Calculated properties

When SnGe2 (P-3m1) ((0001) biaxial strain, ε = -0.5%) is calculated with rVV10, the calculated band gap is 0.00 eV.
We ran LDA on AlPtTa (F-43m) (uniaxial strain ∥ [110]: -3.6%) and found that its energy relative to the unstrained cell is 16.56 meV/atom and its uniaxial stress, positive in tension is -7.867 GPa.
We ran HSE06 on AlPt5Ge (P4/mmm) and found that its elastic constant C33 is 316.1 GPa, its elastic constant C44 is 102.6 GPa, its Poisson's ratio (Hill average) is 0.322, its longitudinal speed of sound in a polycrystal is 4.581 km/s, its transverse speed of sound in a polycrystal is 2.348 km/s and its elastic Debye temperature is 314.5 K.
When CuKS (Pnma) is calculated with PET-OMAD-S (machine-learned potential), the lowest optical phonon at the zone centre (negative if imaginary) is 23.56 cm⁻¹.
We ran r2SCAN on MgSr2TeO6 (C2/m) and found that its density is 5.646 g/cm³, its mean distance to the nearest neighbour is 2.063 Å, its lattice constant a is 9.693 Å, its lattice constant b is 5.597 Å, its lattice constant c is 5.630 Å and its β of the conventional cell is 125.4 °.
In experiments on unstrained GaSb (zinc blende, F-43m), the highest zone-centre phonon is 225.6 cm⁻¹ (Raman scattering). We ran N12 on zinc-blende GaSb (+2.4% shear deformation between [001] and [110]) (remark: without LO-TO splitting) and found that its highest zone-center phonon frequency is 221 cm⁻¹.
We ran PBEsol on FeO (Cmc21) (in the unit cell of MnO) and found that its net magnetic moment is 0.00 μB per atom.
We ran MACE-MPA-0 (machine-learned potential) on Al5CuRu4 (P-6m2) and found that its lowest optical phonon at the zone centre (negative if imaginary) is 53.95 cm⁻¹.
We ran PBEsol on Tl2K2Rb3CsTe4 (Pm) (remark: without LO-TO splitting) and found that its highest zone-center phonon frequency is 120 cm⁻¹.
When ZnIrBa2O6 (Fm-3m) is calculated with PBEsol (remark: not the ground state), the net magnetic moment is 0.27 μB per atom.
When PbSi5 (C2/m) is calculated with HSE06, the volume is 22.8 Å³ per atom.
We ran r2SCAN on Ti3MoCu2 (P4/mmm) and found that its resistivity times mean free path, ρλ (along c) is 13.83 10⁻¹⁶ Ω m².
We ran r2SCAN+D3(BJ) on PtSnZr2Se8 (P3m1) ((0001) biaxial strain, ε = +1%) and found that its strain normal to the (0001) plane is -0.831 %.
When SnAu2Cu2Sc (Imm2) is calculated with optB88-vdW, the formation energy is -0.26 eV per atom.
When NbPt (Pmma) is calculated with PBEsol, the volume is 15.9 Å³ per atom.
When Sb3AlAs4 (P3m1) (in the unit cell of In3AlAs4) is calculated with HSE06, the density of states within about 0.2 eV of the Fermi level is 0.297 states/eV per atom.